Compound; Space group; System; Method; Remark; Result; measured
ordered Ge0.5Si0.5O2; P63; (0001)-plane biaxial strain: -1%; DFT-PBE; -; "lattice constant a 5.085 Å; lattice constant c 8.971 Å; density 2.723 g/cm³; mean distance to the nearest neighbour 1.644 Å; shortest distance from O to its first shell of neighbours 1.614 Å; longest distance from O to its first shell of neighbours 1.749 Å"; -
Rb2NiAs2O7; P21212; -; PBE+U; -; magnetic moment 0.17 μB/atom; -
NbVZn6; P4/mmm; (001)-plane biaxial strain: -1.5%; DFT (LDA); -; density of states within about 0.2 eV of the Fermi level 0.428 states/eV per atom; -
ordered In0.5Ga0.5AlO3; R3; (0001)-plane biaxial strain: +1%; DFT-PBE; -; electron effective mass 0.29 m_e; -
Zn6Se5Te; P3m1; -; DFT (LDA); -; formation energy -0.51 eV/atom; -
rock-salt InSb; Fm-3m; +1% uniaxial strain along [111]; DFT-PBEsol; without LO-TO splitting; highest zone-center phonon 111 cm-1; unstrained InSb (zincblende, F-43m): highest zone-centre phonon = 179.6 cm⁻¹ (300 K, polarized micro-Raman)
WS3 (tungsten trisulfide); P-421m; -; DFT-PBEsol; doubtful: it includes the strain energy of another functional's geometry; formation energy -0.15 eV/atom; -
In2GaSb3; I-4m2; -; DFT-PBE; -; volume 34.3 Å³/atom; -
TiWAl4; Amm2; -; DFT-PBEsol; -; formation energy -0.21 eV/atom; -
GaTe (gallium telluride); -; isolated sheet; PET-OMAD-S (machine-learned potential); -; mean in-plane Young's modulus of the sheet 54.48 N/m; -
TaSi2 (tantalum disilicide); I4/mmm; -; WC; -; "density of states within about 0.2 eV of the Fermi level 0.274 states/eV per atom; mean Fermi velocity 7.677 10⁵ m/s"; -
BaTi2SnO6; P4/mmm; -; DFT-r2SCAN; -; calculated smallest direct gap 1.804 eV; -